## W$_{2}$PtNi (space group Pmmm)
r²SCAN results
cell volume per atom: 14.3 Å³ per atom

## Zr$_{4}$O$_{7}$S (space group Pmm2)
PBEsol results
formation energy per atom: -3.16 eV per atom

## GeSi5N8 (space group I-4), +1% biaxial strain in the (110) plane
PBEsol results
energy difference ΔE with respect to the unstrained lattice: 3.108 meV atom⁻¹
average in-plane stress (tensile positive): 5.153 GPa

## MoRu$_{2}$Al (space group Fm$\bar{3}$m)
PBEsol results
frequency of the lowest Γ-point optical mode (negative values denote imaginary frequencies): 151.1 cm-1

## ordered In$_{0.75}$Ga$_{0.25}$P (space group P$\bar{4}$3m)
r2SCAN+rVV10 results
bulk elastic modulus: 75 GPa

## Ag2O3 (space group Fdd2), +1.6% uniaxial strain along [001]
PBE results
largest Ag–ligand distance in the first coordination shell: 2.074 Å
average strain perpendicular to the loading direction: -0.423 %

## SrMgSe$_{2}$ (space group R$\bar{3}$m)
GLLB-SC results
calculated lowest direct bandgap: 4.533 eV

## ordered WS$_{1.5}$Se$_{0.5}$ (space group P3m1)
rev-vdW-DF2 results
formation energy per atom: -0.59 eV per atom

## Ni4SiGe3 (space group Pm), +0.5% uniaxial strain along [100]
LDA results
density of states within about 0.2 eV of the Fermi energy: 0.293 states/eV per atom

## trigonal Se
PBE+D3 results
G$_{Hill}$: 14.05 GPa
E$_{Hill}$: 34.12 GPa
C11: 23.90 GPa
C12: 6.61 GPa
C13: 18.60 GPa
measured: shear modulus = 9.2 GPa (trigonal, isotropic value for single-crystal data), Young's modulus = 23.4 GPa (hexagonal, isotropic average of single-crystal elastic constants, ultrasonics), C11 = 18.7 GPa (hexagonal, single crystal, 300 K), C12 = 6.6 GPa (single crystal), C13 = 26.2 GPa (hexagonal, single crystal, 300 K)

## WVN$_{2}$ (space group P$\bar{3}$m1)
r²SCAN results
density of states within about 0.2 eV of the Fermi energy: 0.475 states/eV per atom
average band velocity magnitude at E$_{F}$: 5.063 10⁵ m/s

## Nb$_{2}$Se$_{3}$ (space group P2$_{1}$/m), +2.4% [100] uniaxial strain
PBE results
cell volume per atom: 20.9 Å³ per atom
measured: unstrained Nb2Se3 (P21/m): volume = 20.02 Å³/atom (diffraction)

## Hg$_{4}$Zn$_{4}$S$_{5}$Se$_{3}$ (space group Cm), uniaxially strained by +3% along [100], zero transverse strain
WC results
energy difference ΔE with respect to the unstrained lattice: 6.466 meV atom⁻¹
uniaxial stress (tension positive): 2.956 GPa

## hexagonal WC, (0001) biaxial strain, ε = -1%
PET-OMat-S (machine-learned potential) results
cell volume per atom: 10.4 Å³ per atom
measured: unstrained WC (P-6m2): volume = 10.38 Å³/atom (300 K, diffraction)

## HfSnO$_{4}$ (space group P2$_{1}$/c)
PBEsol results
ΔE relative to R$\bar{3}$m: -98.39 meV atom⁻¹

## CoNiAl2 (space group Pm), +0.8% biaxial strain in the (001) plane
PBEsol results
density of states within about 0.2 eV of the Fermi energy: 0.649 states/eV per atom
spin polarization near the Fermi level: -14.27 %
maximum spin magnetic moment on a single atom: 0.494 μ_B
energy difference ΔE with respect to the unstrained lattice: 1.471 meV atom⁻¹
average in-plane stress (tensile positive): 2.540 GPa

## NbNiSi (space group P4$_{2}$/mmc)
SevenNet-0 (machine-learned potential) results
relative energy E$_{rel}$ (reference: F$\bar{4}$3m ordering): 172.5 meV atom⁻¹

## IrPtGeSi (space group Pm)
LAK results
density of states within about 0.2 eV of the Fermi energy: 0.139 states/eV per atom

## SrBi2Ta2O9 (space group I4/mmm)
AM05 results
harmonic average of the effective mass of holes over crystal directions: 1.553 mₑ

## Cs$_{2}$PbSnBr$_{6}$ (space group Fm$\bar{3}$m), uniaxially strained by +1.6% along [001], zero transverse strain
LDA results
conduction-band effective mass: 0.12 mₑ

## NbW$_{3}$Se$_{8}$ (space group Pmm2)
LDA results
remark: doubtful: it includes the strain energy of another functional's geometry
formation energy per atom: -0.66 eV per atom

## Hf$_{3}$Ta$_{3}$Al$_{6}$C$_{10}$ (space group P$\bar{3}$m1)
r²SCAN results
calculated bandgap: 0.00 eV

## K$_{2}$TiMoS$_{6}$ (space group P4/mmm), under 6 GPa pressure
LDA results
cell volume per atom: 19.3 Å³ per atom

## beta-cristobalite SiO$_{2}$ (space group Fd$\bar{3}$m), (111) biaxial strain, ε = -0.5%
PET-OMAD-S+D3(BJ) (machine-learned potential) results
frequency of the lowest Γ-point optical mode (negative values denote imaginary frequencies): -112.4 cm-1

## CdIn$_{2}$Se$_{2}$Te$_{2}$ (space group C2), -1.5% [100] uniaxial strain
PBE results
harmonic average of the effective mass of holes over crystal directions: 0.179 mₑ
energy difference ΔE with respect to the unstrained lattice: 1.206 meV atom⁻¹
uniaxial stress (tension positive): -0.697 GPa

## Eu$_{2}$OSe (space group R$\bar{3}$m)
SevenNet-0 (machine-learned potential) results
remark: without LO-TO splitting
ω$_{max}$(Γ): 221 cm-1

## chalcopyrite CdGeAs$_{2}$
SevenNet-l3i5+D3(BJ) (machine-learned potential) results
frequency of the lowest Γ-point optical mode (negative values denote imaginary frequencies): 40.12 cm-1

## 3C-SiC (space group F-43m)
r²SCAN results
cell volume per atom: 10.3 Å³ per atom
measured: volume = 10.35 Å³/atom (diffraction)

## BaSrTi$_{2}$O$_{6}$ (space group P4/mmm)
RPBE+U results
conduction-band effective mass: 0.63 mₑ

## TaVO$_{5}$ (space group Pnma), biaxially strained by -3.6% in the (001) plane, cell otherwise fixed
PET-OMat-S+D3(BJ) (machine-learned potential) results
energy difference ΔE with respect to the unstrained lattice: 33.11 meV atom⁻¹
average in-plane stress (tensile positive): -8.705 GPa

## GaS, sheet, -1.2% biaxial strain in its plane
r2SCAN+D4 results
energy difference ΔE with respect to the unstrained lattice: 3.310 meV atom⁻¹
average in-plane stress σ$_{2D}$ (+ tensile, − compressive): -1.475 N/m

## cubic Laves phase HfCo$_{2}$, treated as non-magnetic
r²SCAN results
density of states within about 0.2 eV of the Fermi energy: 1.379 states/eV per atom